formula; space group; measured; method; result
Rb2In3; I4/mmm; -; HSE06 hybrid DFT; calculated E_g^dir 0.54 eV
AgCaScTe3; Cmcm; -; r2SCAN+rVV10; calculated E_g^dir 0.78 eV
K2GeF6; P6_3mc; K2GeF6 (cubic, Fm-3m): density = 3.01 g/cm³; HSEsol; "calculated E_g^dir 8.86 eV; calculated density 3.37 g cm⁻³; formation energy with respect to competing phases -61 meV atom⁻¹"
fluorite-type BaF2; -; smallest direct gap = 11.0 eV (fluorite, single crystal, Γ15-Γ1 interband transition, above exciton peak, reflection spectra), density = 4.89 g/cm³ (fluorite, single crystal); r2SCAN0; "calculated E_g^dir 10.01 eV; calculated density 4.95 g cm⁻³; formation energy with respect to competing phases -946 meV atom⁻¹"
Al2SnTe4; P4/nbm; -; HSE06 hybrid DFT; calculated E_g^dir 1.53 eV
KCoH8; I-4m2; -; HSE06 hybrid DFT; calculated E_g^dir 5.95 eV
Mg3GaN3; R3m; -; r2SCAN meta-GGA; calculated E_g^dir 1.71 eV
half-Heusler TaRuSb; -; -; HSE06 hybrid DFT; calculated E_g^dir 2.59 eV
Cs2O; Pnma; Cs2O (R-3m): smallest direct gap = 2.2 eV (powder, 4.2 K, optical absorption); HSE06 hybrid DFT; calculated E_g^dir 2.06 eV
Lu2O2S; P-3m1; optical gap = 4.48 eV (at an unstated temperature, by diffuse reflectance, on a powder); HSE06 hybrid DFT; calculated E_g^dir 4.26 eV
Rb3NaW2O8; P-3m1; -; HSE06 hybrid DFT; calculated E_g^dir 6.53 eV
MoO2(HPO4)·H2O; P21/m; -; r2SCAN+D4; calculated E_g^dir 3.66 eV
NaY(CO3)2; R-3; -; HSE06 hybrid DFT; "calculated E_g^dir 6.89 eV; calculated density 3.13 g cm⁻³; formation energy with respect to competing phases -2 meV atom⁻¹"
double perovskite La2FeCrO6; P2_1/c; -; r2SCAN+U; calculated E_g^dir 2.01 eV
Pd3Br2Cl4; C2/m; -; HSE06 hybrid DFT; calculated E_g^dir 2.26 eV
Ag2HgSnS4; Pc; Ag2HgSnS4 (wurtzite-stannite, Pmn21): band gap = 1.32 eV; HSE06 hybrid DFT; calculated E_g^dir 1.18 eV
K2S2O7; P1; -; HSE06 hybrid DFT; calculated E_g^dir 7.30 eV
Cs2LaIO6; P6_3mc; -; HSE06 hybrid DFT; calculated E_g^dir 4.25 eV
Sr2NI; R-3m; -; HSE06 hybrid DFT; "calculated E_g^dir 2.91 eV; calculated density 4.87 g cm⁻³; formation energy with respect to competing phases -54 meV atom⁻¹"
KLu2PS2; R-3m; -; HSE06 hybrid DFT; calculated E_g^dir 2.58 eV
LiUF6; R-3; -; r2SCAN+rVV10; calculated E_g^dir 2.08 eV
TlCo2SbO6; C2/m; -; HSE06 hybrid DFT; calculated E_g^dir 3.69 eV
Rb2AgTaS4; Fddd; -; HSE06 hybrid DFT; calculated E_g^dir 3.51 eV
RbLi3Br4; P6_3mc; -; r2SCAN+rVV10; calculated E_g^dir 4.81 eV